RS-DDH run on BaSrCa2P2O in I4mm finished: computed smallest direct gap = 1.650 eV
r2SCANh run on Hg₃S₂Se in C2/c finished: computed smallest direct gap = 2.355 eV
HSE06 run on Cd₃Mg₂S₃Te₂ in R3m finished: computed smallest direct gap = 1.025 eV
HSE06+D3(BJ) run on HfSeTe in P3m1, +2% (0001) biaxial strain finished: computed smallest direct gap = 1.345 eV, energy relative to the unstrained cell = 6.938 meV/atom, mean in-plane stress, positive in tension = 2.244 GPa
HSE06 run on Hg₂Pb₅S₆Se in Imm2 finished: computed smallest direct gap = 1.471 eV
rev-vdW-DF2 run on CaSb₂SnO₆ in R3, [11̄00]–[0001] shear strain: +2.25% finished: computed smallest direct gap = 3.201 eV
HSE06 run on GaMg₂PN₄ in Pmn2₁, -1.6% (001) biaxial strain finished: computed smallest direct gap = 4.257 eV
DD-r2SCANH run on Al₃P₂As in Imm2, pressurized to 2 GPa finished: computed smallest direct gap = 2.458 eV
PBEsol run on Al₂GaIn₂As₅ in R3m finished: computed smallest direct gap = 0.171 eV
GLLB-SC run on Zn₂Cd₃Se₃STe in Cm, +2% [010] uniaxial strain, lateral dimensions fixed finished: computed smallest direct gap = 1.128 eV
PBEsol+D3+SOC run on Be₂SSe in P4̄m2 finished: computed smallest direct gap = 2.477 eV
PBEsol run on CdSiN2 in I-42d, +1.2% biaxial strain in the (001) plane finished: computed smallest direct gap = 2.260 eV
HSE06 run on RbYRuH6 in F-43m finished: computed smallest direct gap = 3.546 eV
r2SCAN run on Al₂BeTe₃Se in P1, uniaxially strained by +3% along [100] finished: computed smallest direct gap = 2.119 eV
DD-r2SCANH run on SnHfO₄ in P2/c finished: computed smallest direct gap = 6.505 eV
evGW@r2SCAN run on barium molybdate in Cmcm, in the SrMoO₄ lattice finished: computed smallest direct gap = 6.946 eV [experiment: BaMoO4 (I41/a): optical gap 4.43 eV (at an unstated temperature, by optical absorption, on a single crystal)]
GW (G0W0 from r2SCAN) run on Ca₄Sr₂TeSe₅ in C2, [100]–[010] shear strain: +1.12% finished: computed smallest direct gap = 4.195 eV
PBEsol+D3 run on Al₄P₂AsSb in P3m1 finished: computed smallest direct gap = 0.459 eV
HSE06 run on Cd₃MgSSe₃ in R3m, -1% (0001) biaxial strain finished: computed smallest direct gap = 1.833 eV, energy relative to the unstrained cell = 1.578 meV/atom, mean in-plane stress, positive in tension = -0.927 GPa
r2SCAN run on La₂MgBaO₅ in Immm finished: computed smallest direct gap = 3.283 eV
PBEsol run on CdAg₂GeSe₂Te₂ in C2, +1% [010] uniaxial strain, lateral dimensions fixed (remark: doubtful: the gap is so narrow that the bands may be crossed or inverted) finished: computed smallest direct gap = 0.017 eV
HSE03 run on CuLiS in P6₃/mmc finished: computed smallest direct gap = 1.829 eV
M05 run on zinc-blende GaSb in F-43m, -1.5% biaxial strain in the (110) plane finished: computed smallest direct gap = 1.598 eV [experiment: unstrained GaSb (zincblende, F-43m): band gap 0.81 eV (4 K)]
HSE06 run on GaNaSe₂ in P3̄m1 finished: computed smallest direct gap = 2.113 eV, hole mass (harmonic mean over directions) = 0.437 m_e
GLLB-SC run on HgNa₂Se₂ in I4/mmm, -0.8% (001) biaxial strain finished: computed smallest direct gap = 2.804 eV
r2SCAN run on RbHgScF6 in P312, +1.2% uniaxial strain along [11-20] finished: computed smallest direct gap = 4.006 eV
HSE06 run on rutile titanium dioxide finished: computed smallest direct gap = 3.383 eV [experiment: smallest direct gap 3.2 eV (rutile)]
HSE06+D3 run on HfS3 in P21/m finished: computed smallest direct gap = 1.985 eV [experiment: HfS3 (monoclinic ZrSe3-type, P21/m): smallest direct gap 2.3 eV (nanostructure, UV-vis-NIR absorption)]
r2SCANh run on Mg₅S₃SeTe in R3m finished: computed smallest direct gap = 2.424 eV
HSE06 run on InGaPAs in P3m1 finished: computed smallest direct gap = 1.095 eV
mBEEF run on InLaSe₃ in Pnma, in the LaLuSe₃ lattice finished: computed smallest direct gap = 1.348 eV
HSE06 run on MgCd2Zn3Te6 in Pmm2 finished: computed smallest direct gap = 2.020 eV